Computed values

GeIr2Y2 in C2/c
functional: DFT (r2SCAN)
formation energy of the most stable exchange antisite pair: 0.82 eV

β-BiNbO4
functional: hybrid DFT (HSE06)
computed band gap: 3.85 eV
measured: optical gap = 3.36 eV (at an unstated temperature, by diffuse reflectance, on a polycrystal)

CsF5Te in Pbcm
functional: r2SCAN+rVV10
volume: 18.9 Å3/atom

La2ZnPtO6 in P21/c, (011) surface
functional: DFT (r2SCAN)
remark: may be polar
E_surf: 1.75 J m⁻²

Ag2NbO6Ta in P4/mmm, (001) slab
functional: DFT (r2SCAN)
remark: may be polar
E_surf: 1.46 J m⁻²

CdNaS3Sb in C2/c, neutral missing S atom, S-rich
functional: r2SCAN+rVV10
formation energy: 2.04 eV

Ba2Ti3O8 in C2/m, La on Ba's site
functional: the study of a defect in HSE06 (with r2SCAN's lattice and size correction)
donor level below the CBM (HSE06): 0.82 eV
deepest defect energy level above the VBM or below the CBM, whichever is closer (DFT-HSE06): 0.94 eV

Al6NbZr in P4/mmm
functional: r2SCAN+rVV10
volume: 16.5 Å3/atom

Ag3Al in P4/nmm, (001) slab
functional: DFT (r2SCAN)
E_surf: 0.99 J m⁻²

Be8MoP16Si3Sn4 in I-4
functional: DFT (r2SCAN)
computed band gap: 0.69 eV

In16Ge15RuTe48 in P31m
functional: r2SCAN+rVV10
crystal density: 5.98 g cm⁻³
energy relative to competing phases: 29 meV per atom
cohesive energy (E_coh): 3.12 eV atom⁻¹

MgSn(AsO4)2 in C2/m
functional: hybrid DFT (HSE06)
electron complexity factor (HSE06): 1
effective mass m* of electrons along the axis of smallest mass from the HSE06 hybrid functional: 0.32 m0
largest principal electron effective mass (HSE06): 0.48 m0
minimum vertical separation between the two lowest conduction bands near the CBM (HSE06): 2.92 eV
assured HSE06 conduction-band complexity factor: 1
assured electron DOS mass mde calculated with the HSE06 hybrid functional: 0.40 m0